DFT results

A15 V3Ga (space group Pm-3n) by PET-OMat-S (machine-learned potential) -> V/N 13.7 Å³/atom
AlBAs₂ (space group No. 115), (001) in-plane biaxial strain of +0.75% by optB88-vdW -> calculated E_gap 0.78 eV
BiPbAu (space group No. 216), same cell size and shape as AuSnBi by PBEsol (remark: without LO-TO splitting) -> highest-frequency Γ mode without LO–TO splitting 98 cm⁻¹
NbHfCo₄Si₄ (space group No. 65) by r2SCAN -> V/N 12.8 Å³/atom
TaTiBa₂O₆ (space group No. 225) by r2SCAN -> D(E) averaged from about 0.2 eV below to about 0.2 eV above EF 0.234 states/eV per atom
Y6CN2O3 (space group C2/m) by SevenNet-0 (machine-learned potential) -> bulk modulus B0 156 GPa
Zn₄RhSc (space group No. 216), +1.2% strain applied along the [001] axis by PBEsol -> lowest zone-centre optic mode frequency (negative when imaginary) 91.53 cm⁻¹
Sc2InGaN4 (space group R-3m) by PET-OMAD-S (machine-learned potential) -> elastic tensor component C44 73.47 GPa, νH 0.305, longitudinal sound velocity vl (polycrystalline) 7.122 km/s, vt (polycrystal) 3.772 km/s, Debye temperature (elastic) 563.4 K
MgZr3Zn2NiAl2 (space group Amm2) by PBEsol -> lowest zone-centre optic mode frequency (negative when imaginary) 125.9 cm⁻¹
Pb₂K₂O₃ (space group No. 199) by r2SCAN -> V/N 21.5 Å³/atom [measured: volume 21.31 Å³/atom (diffraction)]
wurtzite-derived Mg₂SbN₃ (space group No. 36), -1.6% strain applied along the [001] axis by HSE06 -> calculated E_gap 2.69 eV
TlSrNaCl₆ (space group No. 149) by r2SCAN -> calculated direct band gap 2.548 eV
LaVO4 (space group I41/a), started as I41/a by vdW-DF2 -> formation energy per atom -3.43 eV per atom
LiN₃ (lithium azide) (space group No. 166) by QSGW -> calculated direct band gap 8.367 eV
GaIn₄AsSb₄ (space group No. 44) by PET-OMat-S (machine-learned potential) -> bulk modulus B0 39 GPa
Sn₂In₇ (space group No. 162), (112̄0) in-plane biaxial strain of +1.6% by HSE06 (remark: without LO-TO splitting) -> highest-frequency Γ mode without LO–TO splitting 93 cm⁻¹